Simulation summary

Within HSE06@PBE, the β-AlGaO₃ (001) surface (5.6 Å film) is found to have a calculated electronic band gap of 3.34 eV. When AlGaO3 (alloy, R-3c) is measured, the band gap is 6.45 eV (film, XPS energy-loss onset).
PbSSeSn [I4̄m2, #119] was studied in r²SCAN, where its calculated electronic band gap equals 0.00 eV.
Within DFT-LDA, ordered Hf₀.₇₅Zr₀.₂₅Se₂ [C2/m, #12] is found to have a calculated electronic band gap of 0.24 eV.
Within DFT-LDA, the (110) surface of Ni3Ga2Sb2 [C2/m] (10.9 Å film) is found to have a calculated electronic band gap of 0.00 eV.
Within GGA-PBEsol, the ordered Sr₀.₅Ca₀.₅Te (110) surface [P4/mmm, #123] (9.7 Å film) is found to have a calculated electronic band gap of 1.70 eV.
Within DFT-LDA, the AsCo₂SbSe₂ (001) surface [P2₁, #4] (17.4 Å film) is found to have a calculated electronic band gap of 0.23 eV.
the α-B (0001) surface (12.5 Å film) was studied in GGA-PBEsol, where its calculated electronic band gap equals 0.00 eV. As measured, bulk B (β (rhombohedral), R-3m) has a band gap of 1.6 eV.
Within MS2, a sheet of CrCl3 is found to have a calculated electronic band gap of 3.03 eV.
InI3O9 [P63] was studied in MS2, where its calculated electronic band gap equals 3.63 eV.
the KNO₃-IV (010) surface (5.3 Å film) was studied in HSE, where its calculated electronic band gap equals 5.52 eV.
the F₆K₂Ti (101̄0) surface [P3̄m1, #164] (9.9 Å film) was studied in r²SCAN+D3(BJ)-ATM, where its calculated electronic band gap equals 5.45 eV.
Within HSE, half-Heusler GeHfPt is found to have a calculated electronic band gap of 1.56 eV.
the ordered In₀.₅Al₀.₅P (112̄0) surface [P3m1, #156] (6.0 Å film) was studied in GGA-PBEsol, where its calculated electronic band gap equals 1.10 eV. In experiments on In0.5Al0.5P (alloy, F-43m), the smallest direct gap is 2.69 eV (film, 5 K).
the BaSi₂ (112̄0) surface [P6/mmm, #191] (16.4 Å film) was studied in r²SCAN+SOC, where its calculated electronic band gap equals 0.00 eV. As measured, bulk BaSi2 (orthorhombic) has a band gap of 1.3 eV (polycrystal, resistivity vs temperature).
BrClH₂Sr₂ [P4mm, #99] was studied in GGA-PBE, where its calculated electronic band gap equals 4.07 eV.
the GaS₈W₄ (001) surface [F4̄3m, #216] (4.9 Å film) was studied in GGA-PBEsol, where its calculated electronic band gap equals 0.00 eV.
Within GGA-PBE, the BeCdSeTe (112̄0) surface [P3m1, #156] (8.3 Å film) is found to have a calculated electronic band gap of 1.83 eV.
Si₂TaTi [Cmmm, #65] was studied in WC, where its calculated electronic band gap equals 0.00 eV.
ordered Ga₀.₈Al₀.₂As [Cm, #8] was studied in GGA-PBE, where its calculated electronic band gap equals 0.45 eV. Experiment gives Ga0.8Al0.2As (alloy, F-43m) a band gap of 1.7 eV (film, host layers of quantum well solar cell).
GaO₃Sc [R3c, #161] was studied in HSE, where its calculated electronic band gap equals 5.71 eV.
Within rVV10, the (11-20) surface of LiCuClBr [P3m1] (15.5 Å film) is found to have a calculated electronic band gap of 1.81 eV.
AlIn₂N₄Sc [Pmmm, #47] was studied in PBEsol0, where its calculated electronic band gap equals 2.54 eV.
the SiTi (010) surface [Cmmm, #65] (12.3 Å film) was studied in WC, where its calculated electronic band gap equals 0.00 eV. In experiments on bulk SiTi (Pnma), the band gap is 0 eV (metallic, no gap).
A sheet of HfZrSe4 [C2/m] (2 layers) was studied in PBE0@PBE (remark: doubtful: the step to a band edge, which was taken from another method's bands, may not hold here), where its calculated electronic band gap equals 1.73 eV.
A (001) film of PtAl (about 10 Å thick, with Si for the outermost Al) was studied in GGA-PBE, where its calculated electronic band gap equals 0.00 eV.
Within LDA (VWN), SSeSn [C2/m, #12] is found to have a calculated electronic band gap of 0.53 eV. As measured, SSeSn (alloy, P-3m1) has a band gap of 1.59 eV (nanostructure, diffuse reflectance).
ordered Bi₂S₀.₅Se₂.₅ [C2/m, #12] was studied in HSE06@PBE, where its calculated electronic band gap equals 0.52 eV.
Within GGA-PBEsol, In3PSb2 [Imm2] is found to have a calculated electronic band gap of 0.00 eV.
Within GGA-PBEsol, the GeSi₃TaTi (100) surface [C2, #5] (6.3 Å film) is found to have a calculated electronic band gap of 0.00 eV.
Within HSE06@PBE, a sheet of GaAlTe2 is found to have a calculated electronic band gap of 2.42 eV.
Hf3MoW2N6 [P-62m] was studied in GGA-PBE, where its calculated electronic band gap equals 0.00 eV.
Within HSE06@PBE, a sheet of S₄Se₂Zr₃ is found to have a calculated electronic band gap of 1.97 eV.